Calculations on a Nb<sub>5</sub>Ta<sub>4</sub>(10-10) slab in #164 (t<sub>film</sub> = 8.0 Å) with r²SCAN+SOC yield a vacuum work function of 3.86 eV.
With DFT-HSE06, we obtain for B<sub>12</sub>U in #225 a calculated bandgap of 0.00 eV. Experiment gives it a band gap of 0 eV (cubic B12U type, a metal, no gap).
With DFT-PBEsol, we obtain for the (001) surface of SrPt2As2 in P21/c (13.3 Å film) a calculated bandgap of 0.00 eV. In experiments on bulk SrPt2As2 (CaBe2Ge2 type, P4/nmm), the band gap is 0 eV (a metal, no gap).
Calculations on CsKNa2Te2 in P21/m with DFT-PBEsol yield an enthalpy of formation of -0.99 eV atom⁻¹.
With HSE12, we obtain for an Al<sub>8</sub>Si(101) slab in #139 (t<sub>film</sub> = 14.4 Å) (remark: doubtful: it includes the strain energy of another functional's geometry) an E<sub>surf</sub> of 1.07 J/m2.
Calculations on PS<sub>3</sub>Se<sub>4</sub>Y<sub>8</sub> in #166 with DFT-r2SCAN yield a DOS within ~0.4 eV of E<sub>F</sub> of 0.370 states/eV per atom.
With PBEsol+D3(BJ), we obtain for a neutral Ga-on-As antisite in Ga4N2PAs in Pm (32-atom cell, from the pure elements) (remark: doubtful: it includes the strain energy of another functional's geometry) a defect formation energy of 1.02 eV.
Calculations on the (110) surface of ThS2 in Fm-3m (11.7 Å film) with DFT-HSE06 yield a mean nearest-neighbour (NN) spacing of 2.792 Å, a distance between the top and bottom atomic planes of the slab of 9.517 Å and a shortest interatomic distance of 2.705 Å.
Calculations on a L21 AlPd<sub>2</sub>Ti(110) slab (t<sub>film</sub> = 6.6 Å) with DFT-PBEsol (remark: doubtful) yield a DOS within ~0.2 eV of E<sub>F</sub> of 0.649 states/eV per atom.
With DFT-r2SCAN, we obtain for a NiPdSn<sub>4</sub>(010) slab in #14 (t<sub>film</sub> = 13.9 Å) (remark: doubtful) a DOS within ~0.2 eV of E<sub>F</sub> of 0.343 states/eV per atom.
Calculations on IrRuSi<sub>2</sub>Sr in #119 with DFT-PBEsol yield a frequency of the lowest Γ-point optical mode (negative values denote imaginary frequencies) of 133.9 cm-1.
Calculations on a lithium-on-tantalum substitution (Li<sub>Ta</sub>) in D022 Al<sub>3</sub>Ta (1-in-9 replacement) with MS-PBEl yield a DOS within ~0.4 eV of E<sub>F</sub> of 0.212 states/eV per atom.
With HSE12, we obtain for a GaLa<sub>2</sub>Ni<sub>2</sub>(100) slab in #15 (t<sub>film</sub> = 13.6 Å) (remark: doubtful: it includes the strain energy of another functional's geometry) an E<sub>surf</sub> of 0.82 J/m2.
With DFT-PBEsol, we obtain for AgCu<sub>2</sub>Mg in #119 an enthalpy of formation of -0.04 eV atom⁻¹.
Calculations on wurtzite AlAs with DFT-r2SCAN yield a volume per atom of 22.9 Å^3/atom. Experimentally, AlAs (F-43m) has a volume of 22.67 Å³/atom (diffraction).
Calculations on a (10-11) film of AgCu<sub>2</sub>Sn<sub>4</sub> (~7 Å thick, indexed on the ordered crystal's axes) with DFT (LDA) yield a vacuum work function of 4.27 eV.